RuCo₂NiSi₈ (space group P2/m)
functional: PET-OMat-S (machine-learned potential)
lowest optical phonon at the zone centre (negative if imaginary): 90.06 cm⁻¹

MgCd₂Zn₂S₅ (space group R3m), at 2 GPa
functional: PBE
lowest optical phonon at the zone centre (negative if imaginary): 33.23 cm⁻¹
mean electronic relative permittivity: 5.565
long-wavelength refractive index (mean over directions): 2.359

Pb₂GeS₃ (space group P3m1)
functional: PBE
remark: doubtful: the gap is so narrow that the bands may be inverted
mean electron effective mass: 0.15 electron masses

KTlAl₂Cl₈ (space group Cmmm)
functional: PET-MAD-S 1.6 (machine-learned potential)
lowest optical phonon at the zone centre (negative if imaginary): -66.89 cm⁻¹

AlTaO₄ (space group Cmc2₁), +6.75% shear, axes [001] and [010]
functional: PBEsol
mean electron effective mass: 2.09 electron masses

Ga₂AlSb₃ (space group P3m1)
functional: PBE+D4
volume: 28.8 Å³ per atom

Ta3W2C3Si2 (space group R3m)
functional: r2SCAN
remark: doubtful: it includes the strain energy of another functional's geometry
formation energy: -0.22 eV per atom

dwornikite (H₂NiSO₅)
functional: SevenNet-0 (machine-learned potential)
volume: 9.8 Å³ per atom
expt.: volume = 9.53 Å³/atom (diffraction)

PdNi₃Si₄ (space group Pm), -0.5% axial strain in the [100] direction
functional: PBE
density of states within about 0.2 eV of the Fermi level: 0.312 states/eV per atom
energy relative to the unstrained cell: 0.247 meV/atom
uniaxial stress, positive in tension: -0.970 GPa

SnS2, sheet
functional: r2SCAN
electron affinity: 5.15 eV

Pt4SiGe3 (space group Pm), +3% biaxial strain in the (100) plane
functional: PET-OMAD-S (machine-learned potential)
volume: 16.2 Å³ per atom

W₂SSe₃ (space group Pmn2₁), (001) biaxial strain, ε_∥ = -2.25%, ε_⊥ = 0
functional: PBE+D3(BJ)
remark: doubtful
mean electronic relative permittivity: 12.98
long-wavelength refractive index (mean over directions): 3.603

CaSrTi₂O₆ (space group P4/mmm)
functional: PBEsol
formation energy: -3.20 eV per atom

Ti5NiBSi2 (space group Amm2), +2% biaxial strain in the (001) plane, other dimensions held
functional: PBE
density of states within about 0.2 eV of the Fermi level: 0.952 states/eV per atom

Zr₂Ti₃N₅ (space group C2/m), (001)-plane biaxial strain: -1.5%
functional: PBE
lattice constant a: 10.18 Å
lattice constant b: 3.061 Å
lattice constant c: 7.682 Å
density: 6.290 g/cm³
mean distance to the nearest neighbour: 2.133 Å
shortest distance from Ti to its first shell of neighbours: 2.093 Å

Ga₃SbPAs (space group P3m1)
functional: PBE
remark: doubtful
shear modulus (Hill average): 34.82 GPa
Young's modulus (Hill average): 86.82 GPa
elastic constant C11: 105.0 GPa
elastic constant C12: 36.75 GPa
elastic constant C13: 26.76 GPa
elastic constant C33: 123.6 GPa

HfTa₄N₅ (space group I4/mmm), at 3 GPa
functional: rVV10
density of states within about 0.2 eV of the Fermi level: 0.329 states/eV per atom

Ni₃Ag (space group Fm3̄m)
functional: PBE
volume: 12.6 Å³ per atom

Zn₂SSe (space group P3m1), (0001)-plane biaxial strain: -1%
functional: PBE
strain normal to the (0001) plane: 0.570 %

TiSF₂ (space group P4/mmm)
functional: HSE06
theoretical smallest direct gap: 0.713 eV

YGa₂AlN₄ (space group Pm)
functional: HSE06@PBE
theoretical smallest direct gap: 3.037 eV

rocksalt RbI, at 1 GPa
functional: PBE
static dielectric constant: 4.9
expt.: RbI (NaCl structure, Fm-3m) at ambient pressure: static permittivity = 5 (350 K)

galena (PbS) (space group Fm3̄m), +1.2% axial strain in the [001] direction
functional: PET-OMat-S (machine-learned potential)
energy relative to the unstrained cell: 1.302 meV/atom
uniaxial stress, positive in tension: 1.274 GPa

Fe₂Co₃PdNi₂ (space group Pmm2)
functional: MACE-MPA-0 (machine-learned potential)
formation energy: -0.01 eV per atom